Calculated properties

Formula  Space group  System  Theory  Result  experimental value
(010)-oriented MgV2O6 surface  C2/m  film thickness 5.2 Å  BLYP  electron affinity 4.8 eV  -
Nb3WSi8  Immm  (010) surface, 12.2 Å film  r²SCAN+SOC  density of states within about 0.2 eV of the Fermi level 0.375 states/eV per atom  -
γ-InSe  R3m  sheet, 2 layers  hybrid DFT (HSE06)  calculated band gap 1.8 eV  InSe (gamma, layered, R3m): optical gap = 1.9 eV (few layers, 2 layers, photoluminescence)
Mg4Se3Te  Cm  -  SevenNet-l3i5+D3(BJ) (machine-learned potential)  volume 27 Å³ per atom  -